Simulation summary

crystal & symmetry & system & functional & remark & incompressibility [GPa] & experimental value \\
\hline
Zr$_4$RhAg & #65 & - & PET-OMAD-S (machine-learned potential) & - & 123 & - \\
TaNb$_2$In & #13 & SL with (m, n) = (2, 2) & SevenNet-l3i5 (machine-learned potential) & - & 143 & - \\
CrHfCN & I-4m2 & 1 + 1 superlattice & DFT (PBEsol) & - & 242 & - \\
NiO (nickel oxide) & #131 & - & DFT (PBEsol) & - & 211 & NiO (Fm-3m): bulk modulus = 205 GPa \\
Au$_2$InSn & #187 & SL with (m, n) = (3, 3) & PET-OMAD-S (machine-learned potential) & - & 84 & - \\
YZn$_2$AlGa & #129 & SL with (m, n) = (1, 1) & PET-MAD-S 1.6 (machine-learned potential) & - & 84 & - \\
ordered Al$_{0.5}$Ga$_{0.5}$N & #156 & SL with (m, n) = (3, 3) & DFT (r2SCAN) & - & 204 & - \\
Cu$_2$SiGeAs$_2$Te$_2$ & #160 & SL with (m, n) = (1, 1) & PET-OMat-S (machine-learned potential) & - & 58 & - \\
K$_6$OS$_2$ & #164 & - & MACE-MPA-0 (machine-learned potential) & - & 22 & - \\
Nb$_2$CoIrNi$_8$ & #31 & SL with (m, n) = (2, 2) & PET-OMat-S (machine-learned potential) & - & 221 & - \\
TiCo2AsP & P-3m1 & 2 + 2 superlattice & SevenNet-l3i5 (machine-learned potential) & - & 151 & - \\
ordered Mg$_{0.5}$Cd$_{0.5}$At$_2$ & #82 & SL with (m, n) = (1, 1) & PET-MAD-S 1.6 (machine-learned potential) & doubtful: it relaxed to a cell whose proportions differ from the given one's by over 8% & 9 & - \\
BaNiSn & C2/m & - & SevenNet-0 (machine-learned potential) & - & 34 & - \\
TiNb$_4$In & #38 & - & PET-OMat-S (machine-learned potential) & - & 141 & - \\
MgIrRuCoC & #25 & SL with (m, n) = (2, 2) & MACE-MPA-0 (machine-learned potential) & - & 210 & - \\
zinc-blende Si$_{0.5}$Sn$_{0.5}$ & - & - & DFT (PBEsol) & - & 62 & - \\
LaCoIn$_2$Bi & #123 & - & DFT (r2SCAN) & - & 67 & - \\
Ca$_2$Mg$_4$Se$_3$S$_3$ & #10 & SL with (m, n) = (1, 1) & PET-OMat-S+D3(BJ) (machine-learned potential) & - & 66 & - \\
ordered TaMo$_{1.5}$W$_{1.5}$ & #47 & SL with (m, n) = (1, 1) & PET-OMAD-S (machine-learned potential) & - & 256 & - \\
ordered Cr$_3$Sn$_{0.5}$Ge$_{0.5}$ & #164 & SL with (m, n) = (2, 2) & PET-OMat-S (machine-learned potential) & - & 167 & - \\
HfZr2Pt3 & Immm & - & PET-MAD-S 1.6 (machine-learned potential) & - & 167 & - \\
MgO (magnesium oxide) & - & - & PET-OMat-S (machine-learned potential) & - & 153 & bulk modulus = 163.1 GPa (experimental value quoted from Sinogeikin and Bass) \\
Tl2Al2P2SbAs & Pm & 2 + 2 superlattice & PET-OMat-S+D3(BJ) (machine-learned potential) & - & 57 & - \\
NaAgCdSeS & #156 & SL with (m, n) = (1, 1) & PET-OMAD-S (machine-learned potential) & - & 37 & - \\